Calculated properties

Q: What does optB88-vdW give for K3Sb2Cl9 [P321] (under biaxial strain of -1.5% in the (0001) plane)?
A: The direction-averaged hole mass mh (harmonic mean) is 0.907 m_0.

Task: estimate the SCAN result for triniobium tin [Pm-3m].
Answer: atomic volume 18.8 Å³/atom
Experiment gives Nb3Sn (Pm-3n) a volume of 18.64 Å³/atom (diffraction).

Task: estimate the GGA-PBEsol result for ScYN2 [Cm] (remark: doubtful: it includes the strain energy of another functional's geometry).
Answer: energy relative to the C2/m ordering -4.821 meV/atom

Q: What does optB88-vdW give for Ag2HgIn2S5 [P3m1]?
A: The atomic volume is 27.2 Å³/atom.

Q: What does GGA-PBEsol give for Mo3W2Nb2 [R3m] (pressure: 20 GPa)?
A: The atomic volume is 15.3 Å³/atom.

Task: estimate the GGA-PBEsol result for double perovskite ZrLa2MgO6 (uniaxially strained by +1.5% along [100]) (remark: doubtful).
Answer: electron effective mass 1.47 m_0

Task: estimate the DFT-LDA result for K2BiAsSnS6 [P3].
Answer: atomic volume 25.2 Å³/atom

Task: estimate the LAK result for RhNaGe3 [I4mm].
Answer: N(E) within ~0.2 eV of EF 0.416 states/eV per atom

Q: What does SevenNet-0 (machine-learned potential) give for Co3Cu3Sn2 [Pmm2]?
A: The Hill shear modulus is 30.36 GPa, the Young's modulus (Voigt–Reuss–Hill average) is 84.46 GPa, the Poisson's ratio (Voigt–Reuss–Hill average) is 0.391, the polycrystalline longitudinal elastic wave velocity vl is 4.271 km s⁻¹, the shear sound speed (polycrystalline) is 1.807 km s⁻¹ and the Debye temperature ΘD from the average sound velocity is 255.4 K.

Q: What does r²SCAN give for AlInO3 [R32] (under biaxial strain of +1.6% in the (11-20) plane)?
A: The computed energy band gap is 3.07 eV.

Q: What does GGA-PBEsol give for Ti2ZrBa3O9 [P4/mmm] (under biaxial strain of -3% in the (100) plane)?
A: The atomic volume is 12.7 Å³/atom.

Q: What does GGA-PBE give for Ba2Si3C [R32]?
A: The atomic volume is 26.1 Å³/atom.